Ti2Ta3Nb3C4 (space group P3m1), -1.5% uniaxial strain along [0001], other dimensions held / DFT (r2SCAN) / mean nearest-neighbor separation: 2.171 angstrom / d$_{min}$(C–first shell): 2.150 angstrom / longest C–X distance (X = first-shell neighbor): 2.188 angstrom
CdI2-type PtSe$_{2}$ / PBE+D3(BJ) / formation enthalpy: -0.4 eV per atom
Fe$_{3}$Se$_{4}$ (space group C2/m, monoclinic) / DFT (PBEsol) / magnetization M: 0.5 μB per atom [experiment: saturation moment per atom = 0.1286 μB (powder, experimental value quoted from Lambert-Andron 1969)]
CuNaSe (space group P4/nmm, tetragonal) / DFT (PBEsol) / G$_{Hill}$: 22.56 GPa / E$_{Hill}$: 58.13 GPa / elastic stiffness constant C$_{11}$: 94.74 GPa / elastic stiffness constant C$_{12}$: 16.72 GPa / elastic stiffness constant C$_{13}$: 30.49 GPa / elastic stiffness constant C$_{33}$: 68.07 GPa
InAgPt$_{6}$ (space group P4/mmm, tetragonal), (110) plane strained biaxially by +1% / DFT (PBEsol) / average volume per atom: 16 A^3/atom
Co$_{2}$GeSi (space group P2$_{1}$, monoclinic) / DFT (r2SCAN) / average volume per atom: 11 A^3/atom
Mg$_{2}$LaGe$_{2}$ (space group P$\bar{3}$m1, trigonal) / DFT (PBEsol) / calculated energy gap: 0.0 eV
PbZrSr$_{2}$O$_{6}$ (space group P4/mmm, tetragonal) / revPBE / calculated smallest valence-to-conduction band gap at the same k-point: 1.128 eV